We ran r2SCAN on LiAuAs2I8 in C2 (remark: without LO-TO splitting) and found that its highest optical phonon frequency at Γ is 232 cm⁻¹.
When CuAl4 in P4/mcc is calculated with PBE, the atomic volume is 16 Å3/atom.
We ran r2SCAN on NaBi2InO6 in R3 and found that its E_form is -1.4 eV per atom.
We ran r2SCAN on Ag2O in Fm-3m and found that its atomic volume is 15 Å3/atom. Experimentally, Ag2O (Pn-3m) has a volume of 17.50 Å³/atom (diffraction).
When CsLiPb2Te3 in R3m is calculated with r2SCAN (remark: without LO-TO splitting), the highest optical phonon frequency at Γ is 320 cm⁻¹.
When Hf2TiGeO8 in I-4 is calculated with HSE06, the calculated minimum direct band gap is 5.30 eV.
We ran r2SCAN on Na2Au3Sn in R-3m and found that its logarithmic average phonon frequency ω_log in r2SCAN is 7.3 meV, its defect-free London length λL with the r2SCAN functional is 40 nm, its r2SCAN superconducting coherence length in the clean limit is 3807 nm and its electron–phonon coupling constant times mean square phonon energy in r2SCAN is 40 meV².
When NaZn2InS4 in R-3m is calculated with r2SCAN, the E_form is -1.0 eV per atom.
We ran r2SCAN+rVV10 on Y2TeI2 in P-3m1 and found that its E_form is -1.5 eV per atom.
We ran r2SCAN on rock-salt YBi in Fm-3m and found that its electrical resistivity of a square nanowire 8 nm wide at room temperature (r2SCAN) is 98.9 μΩ cm.
When Nb2SnC MAX phase in P63/mmc is calculated with r2SCAN, the rms electron velocity at the Fermi level is 6.66 10⁵ m/s.
When AsTeI in P3m1 is calculated with r2SCAN+rVV10, the E_form is -0.1 eV per atom.
We ran r2SCAN on Li2O2 in P-62m and found that its atomic volume is 8 Å3/atom. Experimentally, Li2O2 (P63/mmc) has a volume of 8.47 Å³/atom (diffraction).
We ran self-consistent phonons (a learned potential corrected by r2SCAN, on DFT's structure as the potential relaxed it when warm) on BaGaSiH in P3m1 (temperature: 300) and found that its minimum static SCPH frequency in the supercell at room temperature with a machine-learned potential corrected to r2SCAN is 42 cm⁻¹, its static frequency of the softest cell-doubling mode at room temperature (SCPH, r2SCAN-corrected potential) is 67 cm⁻¹, its lowest static optical phonon frequency at Γ (SCPH, r²SCAN-corrected potential, 300 K) is 109 cm⁻¹, its static ω of the lowest optical phonon at Γ (if polar, T = 300 K, SCPH, r²SCAN-corrected ML potential) is 109 cm⁻¹, its SCPH anharmonicity parameter σ at room temperature with an interatomic potential corrected to the r2SCAN level is 0.32 and its SCPH phonon free energy at room temperature using a machine-learned potential corrected to r2SCAN is 25.5 meV/atom.
When K2Te in P-62m is calculated with r2SCAN+rVV10, the calculated E_gap is 2.2 eV.
We ran r2SCAN+rVV10 on NaAlTe2 in I4/mcm and found that its calculated E_gap is 1.7 eV.